Experimentally, WN (P-6m2) has a volume of 10.23 Å³/atom (diffraction). With MACE-MPA-0 (machine-learned potential), we obtain for orthorhombic tungsten mononitride (WN) in Pnma, no. 62 (remark: doubtful) a volume of 9.9 Å³/atom. Calculations on HfNb6C2N5 in Imm2 with r²SCAN yield a lattice constant a of 3.153 Å, a lattice constant b of 4.421 Å, a lattice constant c of 22.22 Å, a density of 8.898 g/cm³ and a mean distance to the nearest neighbour of 2.198 Å. With HSE, we obtain for monoclinic As4Ga5InP2 in Pm, no. 6 (-1.2% biaxial strain in the (001) plane) a longest distance from P to its first shell of neighbours of 2.539 Å and a strain normal to the (001) plane of 0.562 %. With PET-OMat-S (machine-learned potential), we obtain for tetragonal Nb3Ni5Ti2 in P4/mmm, no. 123 a shear modulus (Hill average) of 40.05 GPa, a Young's modulus (Hill average) of 111.5 GPa, an elastic constant C11 of 196.4 GPa, an elastic constant C12 of 147.6 GPa, an elastic constant C13 of 161.3 GPa and an elastic constant C33 of 209.9 GPa. With r2SCAN+rVV10, we obtain for trigonal Bi2GeSb2Se7 in P-3m1, no. 164 a hole mass (harmonic mean over directions) of 0.247 m_e. Calculations on CeAsSb in P4/nmm (on the lattice of UAsSb) with HSE yield a density of states within about 0.4 eV of the Fermi level of 0.356 states/eV per atom. With PET-OMat-S (machine-learned potential), we obtain for rhombohedral Au3CsK2Sb2 in R-3m, no. 166 an elastic constant C44 of 10.94 GPa, a Poisson's ratio (Hill average) of 0.281, a longitudinal speed of sound in a polycrystal of 1.957 km/s, a transverse speed of sound in a polycrystal of 1.081 km/s and an elastic Debye temperature of 110.7 K. With r²SCAN, we obtain for rhombohedral LuNaTe2 in R-3m, no. 166 a formation energy of -1.51 eV/atom. With r²SCAN, we obtain for orthorhombic BaO3V in Cmmm, no. 65 a calculated band gap of 0.00 eV. Calculations on monoclinic arsenic(II) sulfide (AsS) in C2/c, no. 15 (at 1.5 GPa) with HSE06+D3 yield a longest distance from S to its first shell of neighbours of 2.228 Å and a change in volume of -12.62 %. With HSE06+D3(BJ), we obtain for orthorhombic carbon diselenide (CSe2) in Pbcn, no. 60 (at 6 GPa) a volume of 20.4 Å³/atom. With HSE, we obtain for MnFeNi4Ga2 in P4/mmm (remark: doubtful: it relaxed to a cell whose proportions differ from the given one's by over 8%) a net magnetic moment of 1.20 μB/atom.